With the RPA on formation and cohesion (on r2SCAN's orbitals), we obtain for LaRuGe [#129] a random-phase-approximation (RPA) formation energy of -0.66 eV atom⁻¹. With the RPA on formation and cohesion (on r2SCAN's orbitals), we obtain for C15 HfCo2 [Fd-3m] (remark: from ferromagnetic hcp Co) a random-phase-approximation (RPA) formation energy of -0.26 eV atom⁻¹. Experiment gives it a formation enthalpy of -118 kJ/mol (by direct synthesis calorimetry). Calculations on Ta4BC3 [Pm-3m] with the RPA on formation and cohesion (on r2SCAN's orbitals) yield a random-phase-approximation (RPA) formation energy of -0.73 eV atom⁻¹ and a RPA atomization energy per atom of 8.13 eV atom⁻¹. Calculations on NbO-type tungsten mononitride with the RPA on formation and cohesion (on r2SCAN's orbitals) yield a random-phase-approximation (RPA) formation energy of -0.35 eV atom⁻¹ and a RPA atomization energy per atom of 6.95 eV atom⁻¹. As measured, WN (δ, WC-type, P-6m2) has a formation enthalpy of -24.5 kJ/mol, or -0.127 eV/atom (298 K).